DFT results

Within r²SCAN, Fe4Co8SiGe3 [Pm-3m] is found to have a ΔHf of -0.28 eV/atom. Within r2SCAN+D3(BJ), Sb2Te3 [R-3m] (+1.5% biaxial strain in the (10-10) plane, other dimensions held) is found to have a mean nearest-neighbour (NN) spacing of 3.025 Å, a shortest center-to-vertex distance in the Sb coordination polyhedron of 2.984 Å and a longest Sb–neighbour distance in the first coordination sphere of 3.217 Å. Within WC, AlBiSe [Pnma] is found to have a reciprocal of the direction-averaged inverse hole effective mass of 0.220 m0. SrS3 [Aea2] (+1.2% biaxial strain in the (001) plane) was studied in GLLB-SC, where its reciprocal of the direction-averaged inverse hole effective mass equals 0.873 m0. Sr2LaTaO6 [R-3] (on the lattice of Ba2LaTaO6) was studied in GGA-PBEsol, where its polycrystalline shear modulus in the Voigt-Reuss-Hill approximation equals 51.64 GPa, its VRH Young's modulus equals 132.1 GPa, its elastic constant C11 equals 186.8 GPa, its elastic constant C12 equals 77.21 GPa and its elastic constant C13 equals 50.91 GPa. Within LDA, ZrAu2Al [P63/mmc] is found to have a calculated bandgap of 0.00 eV. Within r²SCAN, Ca2CuF8 [C2/m] (+3% biaxial strain in the (010) plane) is found to have an a-axis length of 9.765 Å, a unit-cell parameter b of 7.091 Å, a cell parameter along the c axis of 4.572 Å, a density of 3.303 g/cc, a mean nearest-neighbour (NN) spacing of 1.993 Å and a longest Ca–neighbour distance in the first coordination sphere of 2.532 Å. AuCuS [Cmcm] was studied in PBE0, where its calculated min. direct gap equals 2.205 eV. YAu2Al [Fm-3m] was studied in GGA-PBEsol, where its mean atomic volume equals 19.1 Å³ per atom. RuIrNi2Al4 [Pmm2] was studied in GGA-PBEsol, where its ΔHf equals -0.75 eV/atom. Pb2SnZnSe4 [Pm] was studied in PET-OMat-S (machine-learned potential) (remark: without LO-TO splitting), where its highest Γ-point phonon frequency equals 197 cm⁻¹. AuSnSb [P-43m] was studied in r²SCAN, where its density equals 9.327 g/cc, its mean nearest-neighbour (NN) spacing equals 2.922 Å and its a-axis length equals 6.779 Å. Within GGA-PBEsol, IrNi4CuAl4 [Cm] (+1.5% biaxial strain in the (100) plane) is found to have a mean density of states in a window of roughly ±0.2 eV centred on EF of 0.489 states/eV per atom, a total energy per atom referenced to zero strain of 4.955 meV/atom and an average in-plane normal stress (+ tensile, − compressive) of 3.977 GPa. Within MS2, BaPbTa2O6 [P4/mmm] is found to have a calculated bandgap of 0.00 eV. Cu2ZnSnS4 [Aem2] was studied in PET-OMat-S (machine-learned potential), where its ΔHf equals -0.40 eV/atom. In experiments on Cu2ZnSnS4 (I-4), the formation enthalpy is -468 kJ/mol (at 298 K, by reaction calorimetry from simple sulphides). Within TPSS, Ga2Al2NP3 [Cm] (-1% biaxial strain in the (100) plane) (remark: doubtful: the gap is so narrow that the bands may be inverted) is found to have an effective mass of electrons of 0.34 m0. Mo2Re2S5TeSe2 [Pm] (+1.5% uniaxial strain along [100]) was studied in HSE06+D3(BJ), where its mean atomic volume equals 17.9 Å³ per atom. NbV3O10 [P1] (at 1.5 GPa) was studied in PET-MAD-S 1.6 (machine-learned potential), where its mean atomic volume equals 12.6 Å³ per atom. Within HSE, YRh2Al2 [I4/mmm] is found to have a lowest zone-center optical phonon frequency (negative if imaginary) of 105.0 cm⁻¹. Within WC, TiCrIrZn [F-43m] (-3% uniaxial strain along [001], other dimensions held) is found to have a mean density of states in a window of roughly ±0.2 eV centred on EF of 0.277 states/eV per atom, a Fermi velocity averaged over the Fermi surface of 2.232 10⁵ m/s, a spin polarization near the Fermi level of -69.32 %, a largest on-site spin moment of 2.577 Bohr magnetons, a magnetocrystalline anisotropy energy E_MCA (positive favors an easy axis) of -0.084 meV/atom and a magnetocrystalline anisotropy energy per unit volume (positive values favor an easy axis) of -1.008 MJ/m³. Within N12, VMnIrRh [Pmmm] (remark: doubtful) is found to have a magnetic moment per atom of 0.38 μB per atom. Within rVV10, C4H10Se [P21] (at 3 GPa) is found to have a longest Se–neighbour distance in the first coordination sphere of 1.490 Å and a volume change of -15.17 %. K2ZnCdAs2 [P-4m2] was studied in M06-SX, where its calculated min. direct gap equals 0.817 eV. Ru4Ni [Immm] was studied in LAK (remark: doubtful: it includes the strain energy of another functional's geometry), where its ΔHf equals 0.14 eV/atom.